First-principles data

CuSnPTe [R3m], on the lattice of CuSnAsTe by MS-PBEl -> density of states within about 0.2 eV of the Fermi energy 0.256 states/eV per atom, average v_F 3.986 10⁵ m/s
tetragonal ZrTi2MoGe2 [P4mm, #99] by r²SCAN -> density of states within about 0.2 eV of the Fermi energy 0.598 states/eV per atom, orientationally averaged unscreened plasma frequency 3.709 eV, ħω_p,ab 4.190 eV, unscreened plasma frequency along c 2.480 eV, product of resistivity and electron mean free path, averaged over directions 14.41 10⁻¹⁶ Ω m², basal-plane ρλ 11.50 10⁻¹⁶ Ω m²
PbWO5 [Cm] by HSE -> computed direct gap E_g,dir 2.464 eV
Hf2AlC [C2/m] by PET-OMat-S (machine-learned potential) -> cell volume per atom 17 Å³ per atom
tetragonal HfPd3Zn2 [P4/mmm, #123] by MACE-MPA-0 (machine-learned potential) -> compression modulus 137 GPa
tetragonal indium arsenate (InAsO4) [I4_1/amd, #141] by r²SCAN -> orientationally averaged effective hole mass (harmonic average) 3.145 m_0, VRH shear modulus G 61.94 GPa, Young's modulus (Voigt–Reuss–Hill average) 163.7 GPa, single-crystal elastic constant C11 236.1 GPa, single-crystal elastic constant C12 58.93 GPa
trigonal HfTi4S4Se6 [P3m1, #156], -3.6% axial strain in the [1-100] direction by r2SCAN+D3(BJ) -> a 3.443 Å, unit cell dimension c 29.90 Å, mass density 5.148 g/cm³, mean NN distance 2.481 Å, min. Se–1NN distance 2.515 Å, longest center-to-vertex distance in the Se coordination polyhedron 2.623 Å
monoclinic Na2HgSiSeTe3 [Cm, #8] by LDA -> heat of formation -0.5 eV per atom
TiNb2Al9 [Fmmm], at 10 GPa by LDA -> density of states within about 0.4 eV of the Fermi energy 0.266 states/eV per atom
monoclinic In2Ga3AlNP5 [Cm, #8] by LDA -> computed band-gap energy 0.0 eV
tetragonal AuNi5Sn2 [I4/mmm, #139] by r²SCAN -> ab-plane electron-phonon resistivity at 300 K 19.89 micro-ohm cm, ρ_c (phonon-limited, 300 K) 30.61 micro-ohm cm, dimensionless electron–phonon coupling λ_el-ph 0.202, conduction-electron mean free path at 300 K 8.181 nm
tetragonal YAu2Mg2 [I4/mmm, #139] by LDA -> heat of formation -0.7 eV per atom
orthorhombic Ba2ZnAs2 [Ibam, #72] by WC -> cell volume per atom 30 Å³ per atom [lab value: volume 30.14 Å³/atom (200 K, diffraction)]
tetragonal Ga2SeI4 [I4/mmm, #139] by r²SCAN -> average electron effective mass 0.39 m_0
tetragonal K2NaLiTe2 [P-4m2, #115] by AK13 -> orientationally averaged effective hole mass (harmonic average) 1.578 m_0
monoclinic MgBe2ZnSeS3 [Cm, #8] by GGA-PBEsol -> cell volume per atom 18 Å³ per atom
triclinic Zn3InAlSe3S3 [P1, #1] by r²SCAN -> average distance d_avg from S to the 3 nearest atoms 2.369 Å
orthorhombic GeAl2O4 [Ama2, #40] by r2SCAN+rVV10 (remark: doubtful) -> average electron effective mass 1.08 m_0
tetragonal YCuAu2 [I4/mmm, #139], using the YPtAu2 cell parameters by r²SCAN -> density of states within about 0.2 eV of the Fermi energy 0.475 states/eV per atom, average v_F 5.085 10⁵ m/s, orientationally averaged unscreened plasma frequency 4.762 eV, ħω_p,ab 5.224 eV, unscreened plasma frequency along c 3.668 eV, product of resistivity and electron mean free path, averaged over directions 13.49 10⁻¹⁶ Ω m²
monoclinic Hf2VCN2 [Cm, #8] by GGA-PBEsol -> density of states within about 0.2 eV of the Fermi energy 0.693 states/eV per atom, VRH shear modulus G 120.7 GPa, Young's modulus (Voigt–Reuss–Hill average) 311.5 GPa, orientationally averaged unscreened plasma frequency 2.598 eV, product of resistivity and electron mean free path, averaged over directions 14.62 10⁻¹⁶ Ω m², Poisson's ratio (Voigt–Reuss–Hill average) 0.290
monoclinic PdS2Cl2 [C2/m, #12] by PBEsol+DMFT -> computed band-gap energy 0.0 eV
Pb2GeSi9 [P3m1] by HSE -> single-crystal elastic constant C33 168.7 GPa, single-crystal elastic constant C44 38.84 GPa, Poisson's ratio (Voigt–Reuss–Hill average) 0.253, longitudinal sound velocity v_l (polycrystalline) 5.508 km s⁻¹, transverse sound velocity v_t of the polycrystalline aggregate 3.166 km s⁻¹, θ_D from the mean sound velocity 368.1 K
triclinic Hg3GeS4 [P1, #1] by HSE06+D3(BJ) -> compression modulus 46 GPa
orthorhombic Cr2Fe [Cmcm, #63] by r2SCAN+SOC -> density of states within about 0.2 eV of the Fermi energy 0.775 states/eV per atom, highest spin magnetic moment among all atomic sites 2.466 Bohr magnetons, largest absolute orbital contribution to an atom's magnetic moment 0.039 Bohr magnetons
SnGe3 [Cmcm] by r²SCAN -> density of states within about 0.2 eV of the Fermi energy 0.022 states/eV per atom
orthorhombic Ga2Al3As3Sb2 [Imm2, #44] by GGA-PBEsol (remark: doubtful) -> static ε_r 14
rhombohedral BaSrPdGa [R3m, #160] by HSE -> computed band-gap energy 0.0 eV
Rh3Al [Pm-3m] by PBEsol+DMFT -> max. long-lived d moment (PM state) 0.096 Bohr magnetons, maximum short-time (τ = 0) d-shell moment 1.234 Bohr magnetons, quasi-particle mass in units of the bare band mass 1.181
Au3CuCl4 [I-42m] by HSE -> computed band-gap energy 0.9 eV
trigonal InGaAlAs3 [P3m1, #156] by GGA-PBEsol -> VRH shear modulus G 35.06 GPa, Young's modulus (Voigt–Reuss–Hill average) 89.07 GPa, single-crystal elastic constant C11 116.2 GPa, single-crystal elastic constant C12 40.19 GPa, single-crystal elastic constant C13 34.74 GPa
cubic MgTiIrGa [F-43m, #216] by GGA-PBEsol -> average electron effective mass 0.89 m_0
cubic MgTaCu4 [F-43m, #216] by r²SCAN -> dimensionless electron–phonon coupling λ_el-ph 0.389, conduction-electron mean free path at 300 K 4.491 nm